Calculated properties

When a Nb-on-Zr substitution (Nb_Zr) in a sheet of ZrTiTe4 (16.7% Nb substitution) is calculated with PBE, the work function is 4.7 eV. When LaPd3Pt2 (P6/mmm) is calculated with PET-OMat-S (machine-learned potential), the volume is 19 Å³ per atom. We ran PBE+D4 on a theta-Al2Cu(101) slab (t_film = 3.8 Å) (remark: doubtful: it includes the strain energy of another functional's geometry) and found that its surface energy is 1.6 J/m². When Sb4Se3Te3 (#12) is calculated with PBE (remark: doubtful: it includes the strain energy of another functional's geometry), the formation energy is -0.2 eV per atom. When a neutral Mo-on-Re antisite defect (Mo_Re) (site 2 of 2) in Re3MoO12 (#123) (pure-element reservoirs, 32-atom supercell) is calculated with r2SCAN+rVV10 (remark: doubtful: it includes the strain energy of another functional's geometry), the formation energy is -1.7 eV. We ran PBEsol on a CoNiCu(110) slab (#44) (t_film = 10.1 Å) and found that its surface energy is 2.1 J/m². When a 2D sheet of 4H-lead iodide (1L) is calculated with LDA, the ionization energy is 6.6 eV. We ran LDA on a 2D sheet of Hf3Zr2S9Se (#8) (1L) and found that its electron affinity is 5.4 eV. We ran PBE on a Cl-on-S substitution (Cl_S) in thiospinel CuTi2S4 (#227) (6.25% Cl substitution) and found that its lattice constant a is 10.04 Å, its mean distance from the doped site to its 4 nearest neighbours is 2.594 Å and its change in volume per atom is 0.723 %. We ran r2SCAN+rVV10 on a (100) slab of BaIn4 (≈7 Å thick, In → Mg substitution at the outermost In sites) (remark: doubtful) and found that its density of states within about 0.2 eV of the Fermi level is 0.655 states/eV per atom. As measured, WSi2 (I4/mmm) has a work function of 4.62 eV. When a tetragonal tungsten disilicide(001) slab (t_film = 7.8 Å) is calculated with PBEsol, the work function is 4.6 eV. We ran r2SCAN on a C-on-N substitution (C_N) (next to 3 Hf and 3 Ti) in Hf2Ti3NbN6 (#12) (16.7% C substitution) and found that its density of states within about 0.4 eV of the Fermi level is 0.360 states/eV per atom. When the neutral O interstitial (O_i) in WC-type niobium nitride (36-site supercell) is calculated with r2SCAN, the density of states within about 0.4 eV of the Fermi level is 0.080 states/eV per atom. We ran PBEsol on LiCoAs (#129) and found that its density of states within about 0.2 eV of the Fermi level is 0.794 states/eV per atom. We ran PW91 on a ScCuSi(10-10) slab (#189) (t_film = 21.9 Å) and found that its work function is 2.8 eV. We ran PBE on the (111) surface of α-Sn (Fd-3m) (15.1 Å film, hydrogen-capped) and found that its electron affinity is 4.2 eV. We ran PBEsol on a (110) slab of FeCo (≈10 Å thick, Co → Ti substitution at the outermost Co sites) (remark: doubtful) and found that its density of states within about 0.2 eV of the Fermi level is 1.086 states/eV per atom, its spin polarisation near the Fermi level is -40.31 % and its largest spin moment on one atom is 2.643 μB. We ran PBE+D3 on a sheet of γ-In2S3 (P-3m1) (3 layers) and found that its electron affinity is 6.0 eV. In experiments on GeS (Pnma), the electron affinity is 4.11 eV (photoemission ionisation energy minus band gap). We ran HSE06@PBE on a 2D sheet of orthorhombic germanium monosulfide (3L) and found that its electron affinity is 3.3 eV. We ran LDA on a 2D sheet of BiInSb2Te6 (#8) (2L) (remark: doubtful) and found that its ionization energy is 5.0 eV. When a sheet of SnHgSe2 (Cm) (3 layers) is calculated with PBE+D3(BJ), the ionization energy is 5.4 eV. We ran LAK on a sheet of Al3BN4 and found that its electron affinity is 2.3 eV. When GeSiO4 (#82) is calculated with HSE03, the calculated widest gap near the Fermi level is 6.491 eV and the calculated gap between filled and empty levels is 6.491 eV. When MgCd3Zn4O8 (P3m1) is calculated with PBEsol, the volume is 13 Å³ per atom.